Calculated properties

Calculations on W substituting for Nb (3-fold site) in Nb2CuCS2 (P3m1) (1 in 8) with DFT (PBEsol) yield a density of electronic states g(E) within roughly 0.4 eV on either side of the Fermi level of 0.285 states/eV per atom.
Calculations on Y3Rh2AuIn3 (P-62m) with PET-MAD-S 1.6 (machine-learned potential) yield a bulk modulus of 93 GPa.
Calculations on spinel HgCr2Se4 with HSE06 hybrid DFT yield a density of electronic states g(E) within roughly 0.4 eV on either side of the Fermi level of 0.018 states/eV per atom and a highest spin moment of any atom of 3.163 μ_B. When it is measured, the ordered moment is 3 μB (for Cr, 2 K, saturation magnetization per Cr ion).
Calculations on Se-site P (5-fold site) in RbSnSe2S (P-1, triclinic) (1 out of 12) with MS1 yield a computed largest eigenvalue gap in the neighborhood of the Fermi level of 1.122 eV and a computed gap between the highest occupied and lowest unoccupied levels of 1.122 eV.
Calculations on a neutral N interstitial in Ta4Al2CN (P-3m1, trigonal) (calculated in a cell of 32 atoms) with r2SCAN meta-GGA yield a largest displacement magnitude among host-lattice atoms of 0.132 Å.
Calculations on In-site Sn in ZrNi4In (F-43m, cubic) (25% Sn-doped) with r2SCAN meta-GGA yield an a-axis length of 6.863 Å, a mean distance between the dopant and its 16 nearest neighbours of 2.881 Å and a relative variation of the volume per atom of 0.065 %.
With r2SCAN meta-GGA, we obtain for MgZn4S4Te (R3m) a volume per atom of 21.9 A^3/atom.
With r2SCAN+SOC, we obtain for Al-site Hg (11-fold site) in δ-Al3Ni2 (1 out of 18) a density of electronic states g(E) within roughly 0.4 eV on either side of the Fermi level of 0.292 states/eV per atom.
Calculations on a neutral vacancy on the Bi sublattice in Hf6PtBi (Pm-3, cubic) (calculated in a cell of 32 atoms) with revTPSS yield a density of electronic states g(E) within roughly 0.4 eV on either side of the Fermi level of 0.972 states/eV per atom.
With DFT (PBEsol), we obtain for Hf8Al (I4/mmm) an elastic stiffness constant C33 of 153.2 GPa, an elastic stiffness constant C44 of 80.32 GPa, a polycrystalline Poisson's ratio ν (Hill average) of 0.289, a longitudinal sound speed in the polycrystalline material of 3.785 km s⁻¹, a speed of sound (shear waves, polycrystal) of 2.061 km s⁻¹ and a Debye temperature (elastic) of 249.1 K.
With r2SCAN meta-GGA, we obtain for a (100)-oriented surface of HgS (Pmmn, orthorhombic) (4.2 Å thick) an IP of 6.11 eV. Measurements on HgS (phase not stated) find an ionisation energy of 5.9 eV (photoelectric threshold).
With r2SCAN meta-GGA, we obtain for a (11-20)-oriented surface of CaIr2O6 (P-31m, trigonal) (10.5 Å thick) a net magnetic moment μ of 0.23 μB per atom.
With DFT (PBEsol), we obtain for a (110)-oriented surface of YZrZn2 (Fm-3m, cubic) (4.8 Å thick) a work function φ of 3.12 eV.
Calculations on a (100)-oriented surface of YGeS (I4/mmm, tetragonal) (5.6 Å thick) with r2SCAN meta-GGA (remark: doubtful) yield a density of electronic states g(E) within roughly 0.2 eV on either side of the Fermi level of 0.356 states/eV per atom.
With r2SCAN meta-GGA, we obtain for Ag substituting for Cu in YbCuPbSe3 (Cmcm) (1 in 6) an a-axis length of 4.022 Å, a lattice parameter b of 13.69 Å, a c of 10.63 Å, a mean distance between the dopant and its 4 nearest neighbours of 2.634 Å and a relative variation of the volume per atom of 0.793 %.
Calculations on a (110)-oriented surface of RuIr3 (P4/mmm, tetragonal) (7.6 Å thick) with mBEEF yield a density of electronic states g(E) within roughly 0.2 eV on either side of the Fermi level of 1.420 states/eV per atom.
Calculations on Fe substituting for Si in diamond cubic Si (Fd-3m) (1 in 32) with HSE06 hybrid DFT yield a computed largest eigenvalue gap in the neighborhood of the Fermi level of 1.177 eV and a computed gap between the highest occupied and lowest unoccupied levels of 1.177 eV. Experimentally, undoped Si (diamond cubic, Fd-3m) has a band gap of 1.12 eV (300 K, absorptance spectroscopy with Tauc analysis).
With SevenNet-0 (machine-learned potential), we obtain for BaPdGa (P213, cubic) (remark: without LO-TO splitting) an ω_max(Γ) of 176 cm⁻¹.
With HSEsol, we obtain for Ti3Pt (Pm-3n) a density of electronic states g(E) within roughly 0.4 eV on either side of the Fermi level of 0.827 states/eV per atom.
Calculations on a (100)-oriented surface of ScZr2Au6 (C2/m, monoclinic) (6.5 Å thick) with HSE06 hybrid DFT yield a density of electronic states g(E) within roughly 0.2 eV on either side of the Fermi level of 0.457 states/eV per atom.
Calculations on a (001)-oriented surface of RbSb2Se4 (P-1, triclinic) (9.3 Å thick) with HSE06 hybrid DFT yield a computed energy band gap of 2.40 eV.
With HSE06 hybrid DFT, we obtain for a neutral vacancy on the Ge sublattice in GeSeTe (C2, monoclinic) (calculated in a cell of 36 atoms) a computed largest eigenvalue gap in the neighborhood of the Fermi level of 0.987 eV and a computed gap between the highest occupied and lowest unoccupied levels of 0.987 eV.
Calculations on O-site Cl (next to 1 Ta) in Ta2VO6 (C2/m, monoclinic) (1 out of 24) with r2SCAN+D3(BJ) (remark: doubtful: the cells may be in different spin or electronic states, so their differences needn't come from the stated change) yield a net magnetic moment of the simulation cell (spin only) of 13 μ_B.
Calculations on a (100)-oriented surface of RuRh2Pt (I-4m2, tetragonal) (7.6 Å thick) with r2SCAN+SOC yield a surface energy of 2.71 J m⁻².
With DFT (PBEsol), we obtain for a neutral vacancy on the Cr sublattice in KGaCr2O8 (C2/m, monoclinic) (supercell size: 36 atoms, reference: pure elements) a formation energy E_f of 10.45 eV.
With HSE06 hybrid DFT, we obtain for a (101) film of TaAu (about 12 Å thick ({111} on the underlying cubic axes), with V for the outermost Ta) (remark: doubtful: the result may owe much to the strain of another method's geometry) a work function φ of 4.13 eV.
With HSE12s, we obtain for ordered PuSb0.75P0.25 (Pm-3m, cubic) a density of electronic states g(E) within roughly 0.4 eV on either side of the Fermi level of 0.471 states/eV per atom, a spin polarization near E_F of 78.75 % and a highest spin moment of any atom of 5.049 μ_B.
Calculations on a (010)-oriented surface of CaO2 (C2/c, monoclinic) (3.5 Å thick) with WC yield an EA of 2.30 eV.
With DFT-LDA, we obtain for the (11-20) surface of CsRb4I5 (R-3m) (10.4 Å film) a computed energy band gap of 3.19 eV.
Calculations on a (11-20)-oriented surface of KIrS2 (P-3m1, trigonal) (7.3 Å thick) with r2SCAN meta-GGA yield an EA of 2.91 eV.
With r2SCAN+D3(BJ), we obtain for InGa2S4 (Pm, monoclinic) a density of electronic states g(E) within roughly 0.4 eV on either side of the Fermi level of 0.156 states/eV per atom and an E_mix (ref. In3S4 and Ga3S4, both R-3m) of 12.33 meV/atom.
With HISS+SOC, we obtain for a (001)-oriented surface of Sc4BBi2 (I4/mmm, tetragonal) (22.4 Å thick) a work function φ of 2.71 eV.